DFT results

When tetragonal CaMg2Cu3 [P4/mmm, no. 123] is calculated with HSE12, the density of states N(E) averaged over approximately EF ± 0.2 eV is 0.305 states/eV per atom.

When Zn2SnSiAsP3 [P1] is calculated with HSE06, the average distance from P to its 4 nearest neighbors is 2.393 angstrom.

When tetragonal LaSi2 [I41/amd, no. 141] (fixed YSi2 cell) is calculated with HSE06, the density of states N(E) averaged over approximately EF ± 0.2 eV is 0.278 states/eV per atom.

When hexagonal Y2NS [P63/mmc, no. 194] is calculated with PBEsol, the ρ(300 K) is 26 uOhm cm.

When rhombohedral BaSrZnGa [R3m, no. 160] is calculated with PET-OMat-S (machine-learned potential), the atomic volume is 37 Å^3/atom.

When MgZnCdSnSe4 [I-4] is calculated with GLLB-SC, the mh* (harmonic average over directions) is 1.148 m₀.

We ran PBEsol on orthorhombic ordered ZnS0.25Se0.5Te0.25 [Amm2, no. 38] and found that its formation energy per atom is -0.6 eV per atom.

When trigonal B6AsN5 [P31m, no. 157] is calculated with r²SCAN, the average electron effective mass is 0.39 m₀.

We ran HISS+SOC on orthorhombic Y2RhAuAl4 [Amm2, no. 38] and found that its density of states N(E) averaged over approximately EF ± 0.2 eV is 0.310 states/eV per atom.

When tetragonal V2Se [P4/nmm, no. 129] is calculated with r2SCAN+D3(BJ), the wavenumber of the lowest-lying optical phonon at the Brillouin zone centre (negative if imaginary) is 44.33 cm⁻¹.

We ran BEEF-vdW on trigonal ordered Cd0.75Zn0.25S0.75Te0.25 [P3m1, no. 156] (-1.5% (0001) biaxial strain) and found that its energy relative to the unstrained structure is 3.530 meV/atom and its half-trace of the in-plane stress tensor (compression negative) is -1.201 GPa.

We ran PBEsol on tetragonal SrAgSi3 [I4mm, no. 107] (fixed SrAgGe3 cell) and found that its ρλ along the c-axis is 58.35 10⁻¹⁶ Ω m².

When 1T-SiTe2 (-1.2% (0001) biaxial strain) is calculated with rVV10, the wavenumber of the lowest-lying optical phonon at the Brillouin zone centre (negative if imaginary) is 78.13 cm⁻¹.

When tetragonal ordered AlAs0.5Sb0.5 [P4/nmm, no. 129] is calculated with LDA (remark: doubtful: it includes the strain energy of another functional's geometry), the formation energy per atom is 0.0 eV per atom.

When VGa [Cmcm] is calculated with vdW-DF3-opt2, the atomic volume is 14 Å^3/atom.

When tetragonal K2InH5 [P4/mmm, no. 123] is calculated with r2SCAN+D3(BJ), the atomic volume is 17 Å^3/atom.

When WSSe [R3m] (+1% biaxial strain in the (0001) plane) is calculated with BEEF-vdW (remark: without LO-TO splitting), the ω_max(Γ) is 399 cm⁻¹. In the lab, WSSe (Janus 2H-type monolayer, P3m1) shows a highest zone-centre phonon of 423 cm⁻¹ (monolayer, 10 K, Raman).

We ran PBEsol on monoclinic Sc2NbVO7 [Cm, no. 8] and found that its calculated E_gap is 0.4 eV.

We ran PBEsol on trigonal Sc2BAlN4 [P3m1, no. 156] and found that its wavenumber of the lowest-lying optical phonon at the Brillouin zone centre (negative if imaginary) is -169.6 cm⁻¹.

When cubic MgTiNi4 [F-43m, no. 216] is calculated with PBEsol, the density of states N(E) averaged over approximately EF ± 0.2 eV is 0.714 states/eV per atom, the polycrystalline shear modulus in the Voigt-Reuss-Hill approximation is 83.80 GPa, the E_VRH is 216.6 GPa, the stiffness matrix element C11 is 256.0 GPa, the stiffness matrix element C12 is 132.7 GPa and the stiffness matrix element C44 is 102.9 GPa.

We ran HSE06 on tetragonal La4Cu2O [I4/mmm, no. 139] and found that its atomic volume is 26 Å^3/atom.

When rocksalt NaBr (uniaxial strain ∥ [110]: +2%, transverse dimensions constant) is calculated with rSCAN, the average electron effective mass is 0.32 m₀.

We ran LDA on tetragonal ordered In0.5Ga0.5Bi [I-42d, no. 122] and found that its formation energy per atom is 0.0 eV per atom.

We ran SCAN on tetragonal ordered HfSi0.75Ge0.25S [I-42m, no. 121] (remark: doubtful: it includes the strain energy of another functional's geometry) and found that its formation energy per atom is -1.2 eV per atom.